Simulation summary

At the r2SCAN meta-GGA level, perovskite YGaO₃ in Pnma shows a V/N of 11.0 Å^3/atom.
At the DFT (PBEsol) level, Pb₂RuHfO₆ in I4/m shows a V/N of 12.9 Å^3/atom.
At the r2SCAN meta-GGA level, Nb₃Ta₃PtAl in R3 shows a V/N of 17.3 Å^3/atom.
At the DFT (PBEsol) level, LaCeRu₂Sn₂ in P6̄m2 shows a V/N of 21.8 Å^3/atom.
At the AM05 level, CoVSe₄ in Cmmm (pressure: 10 GPa) shows a D(E) averaged from about 0.2 eV below to about 0.2 eV above E_F of 0.710 states/eV per atom.
In experiments on unstrained CrTe (P63/mmc), the volume is 21.31 Å³/atom (diffraction). According to DFT-LDA, NiAs-type chromium monotelluride (under biaxial strain of +2.4% in the (112̄0) plane) has a V/N of 21.5 Å^3/atom.
At the DFT-LDA level, La₂ScAlO₆ in P4/mmm (pressure: 1.5 GPa) shows a relative volume variation of -0.732 %.
In experiments on unstrained TiSe2O6 (P21/c), the volume is 13.75 Å³/atom (diffraction). At the r2SCAN+D3(BJ)-ATM level, TiSe₂O₆ in P2₁/c (under biaxial strain of -3% in the (100) plane) shows a V/N of 13.3 Å^3/atom.
At the EAM (force field) level, Fe₄Co₂PtNi in Amm2 (remark: doubtful: it relaxed to a cell whose proportions differ from the given one's by over 8%) shows a V/N of 11.4 Å^3/atom.
In experiments on ZrGeO4 (I41/a), the highest zone-centre phonon is 802 cm⁻¹ (powder, Raman spectroscopy). At the rigid-ion Morse (force field) level, zirconium germanate in I4̄m2 (remark: doubtful: it relaxed to a cell whose proportions differ from the given one's by over 8%; without LO-TO splitting) shows a maximum zone-center phonon frequency (no LO-TO splitting) of 981 1/cm.
Experimentally, unstrained AlN (hexagonal, P63mc) has a band gap of 6.3 eV. At the DFT (PBE) level, aluminum nitride (at the lattice parameters of GaN) shows a computed lowest direct bandgap of 3.260 eV.
At the r2SCAN meta-GGA level, an ultrathin sheet of germanium selenide (remark: doubtful: it relaxed to a cell whose proportions differ from the given one's by over 8%) shows an E_vac − E_VBM of 5.13 eV.